{"formula": "TiIn2", "sg": "I4/mmm", "xc": "DFT (PBEsol)", "V/N [Å³ per atom]": 20.6}
{"formula": "Mo3Ni", "sg": "Pm-3m, No. 221", "xc": "DFT-LDA", "density of states within about 0.2 eV of the Fermi energy [states/eV per atom]": 0.777, "⟨vF⟩ [10⁵ m/s]": 5.560, "isotropic shear modulus μ (Hill approximation) [GPa]": 92.63, "VRH-averaged elastic modulus E [GPa]": 250.2, "elastic stiffness coefficient c11 [GPa]": 334.5, "elastic stiffness coefficient c12 [GPa]": 251.3}
{"formula": "AlNiRu2", "sg": "F-43m, No. 216", "xc": "DFT (PBEsol)", "V/N [Å³ per atom]": 12.8}
{"formula": "rock-salt lutetium monosulfide", "xc": "DFT (PBE)", "calculated Eg [eV]": 0.00}
{"formula": "AlB2-type tantalum diboride", "sg": "P6/mmm, No. 191", "case": "under an applied pressure of 8 GPa", "xc": "DFT (PBEsol)", "density of states within about 0.2 eV of the Fermi energy [states/eV per atom]": 0.310, "⟨vF⟩ [10⁵ m/s]": 9.162, "free-carrier plasma energy averaged over all directions [eV]": 9.441, "basal-plane Drude plasma energy ħω_p [eV]": 9.301, "free-carrier plasma energy in the c direction [eV]": 9.716, "ρ × λ (directional average) [10⁻¹⁶ Ω m²]": 5.563}
{"formula": "AgGaTe2", "sg": "I-42d", "xc": "DFT-LDA", "calculated Eg [eV]": 0.28, "measured": "band gap 1.32 eV (chalcopyrite, 300 K)"}
{"formula": "face-centered cubic elemental lithium", "xc": "DFT (PBEsol)", "density of states within about 0.2 eV of the Fermi energy [states/eV per atom]": 0.496, "⟨vF⟩ [10⁵ m/s]": 7.958, "isotropic shear modulus μ (Hill approximation) [GPa]": 5.67, "VRH-averaged elastic modulus E [GPa]": 14.96, "elastic stiffness coefficient c11 [GPa]": 16.18, "elastic stiffness coefficient c12 [GPa]": 12.46, "measured": "Li (bcc, Im-3m): shear modulus 4.23 GPa, Young's modulus 11.7 GPa"}
{"formula": "rock-salt tantalum(IV) carbide", "xc": "DFT (PBE)", "remark": "doubtful", "density of states within about 0.4 eV of the Fermi energy [states/eV per atom]": 0.319}
{"formula": "C2TaZr", "sg": "P4/mmm, No. 123", "case": "(1+1) SL", "xc": "DFT (PBE)", "density of states within about 0.4 eV of the Fermi energy [states/eV per atom]": 0.281}
{"formula": "zinc-blende cadmium(II) selenide", "case": "+2.4% biaxial (111) strain at constant perpendicular cell length", "xc": "PBEsol+D3(BJ)", "electron band mass [m₀]": 0.04, "measured": "CdSe (F-43m): electron mass 0.119 m_e (film, doped, 10.5 nm, 4.2 K, cyclotron resonance)"}
{"formula": "beta-trilithium antimonide", "xc": "DFT (PBEsol)", "V/N [Å³ per atom]": 17.1, "measured": "volume 17.75 Å³/atom (diffraction)"}
{"formula": "AlN2Sc", "sg": "P-4m2, No. 115", "xc": "PET-MAD-S 1.6 (machine-learned potential)", "lattice thermal conductivity at room temperature, averaged over x, y and z [W/(m K)]": 90.23, "300 K lattice thermal conductivity (LTC) transverse to the c axis [W/(m K)]": 101.4, "c-axis phonon thermal conductivity κph at room temperature [W/(m K)]": 67.99, "average lattice thermal conductivity of the isotopically pure crystal at room temperature [W/(m K)]": 90.30}
{"formula": "KNa3O2", "sg": "Pn-3m, No. 224", "xc": "DFT (PBE)", "E_f [eV per atom]": -1.08}
{"formula": "cubic boron monoarsenide", "sg": "F-43m, No. 216", "case": "-1.2% (111) biaxial strain", "xc": "GFN1-xTB (tight binding)", "V/N [Å³ per atom]": 12.8, "measured": "unstrained BAs (F-43m): volume 13.63 Å³/atom (diffraction)"}
{"formula": "zinc-blende GaAs", "sg": "F-43m", "case": "-0.5% uniaxial strain along [110]", "xc": "r2SCAN meta-GGA", "V/N [Å³ per atom]": 22.7, "measured": "unstrained GaAs (F-43m): volume 22.59 Å³/atom (diffraction)"}
{"formula": "rock-salt lead monoselenide", "sg": "Fm-3m, No. 225", "case": "-1.6% (001) biaxial strain", "xc": "PET-MAD-S 1.6 (machine-learned potential)", "lowest ω_opt(Γ) (< 0 if imaginary) [1/cm]": 47.15}